DFT results

Crystal & Symmetry & System & Method & Remark & Result & lab value \\
\hline
ZnCdTe$_2$ & P3m1, No. 156 & - & optB88-vdW & - & m$_e$* 0.05 m0 & - \\
ZrHf$_2$O$_6$ & P$\bar{3}$m1, No. 164 & - & HSE06@PBE & - & calculated bandgap energy 5.58 eV & - \\
Fe$_6$NbGe$_6$ & P6/mmm, No. 191 & without spin polarization & DFT-PBE & - & lattice parameter a 5.030 Å; unit-cell parameter c 7.787 Å; mass per unit volume 8.408 g/cc; nearest-neighbor distance averaged over all atoms 2.458 Å & Fe6NbGe6 (P6/mmm): a = 5.013, c = 8.019 Å (300 K, powder neutron diffraction) \\
1T-TiS2 & P-3m1 & +1% biaxial strain in the (0001) plane & GFN1-xTB (tight binding) & doubtful: it relaxed to a cell whose proportions differ from the given one's by over 8% & mean atomic volume 17.6 Å³/atom & unstrained TiS2 (P-3m1): volume = 18.96 Å³/atom (diffraction) \\